{"formula": "CoCuAl2", "sg": "Cmme", "case": "+1.5% biaxial strain in the (001) plane", "xc": "DFT-PBE", "remark": "doubtful", "strain component in the direction normal to (001) [%]": -0.732}
{"formula": "body-centered cubic Nb", "case": "at 9 GPa", "xc": "GFN1-xTB (tight binding)", "atomic volume [Å^3/atom]": 18, "lab value": "Nb (Im-3m) at ambient pressure: volume 17.98 Å³/atom (diffraction)"}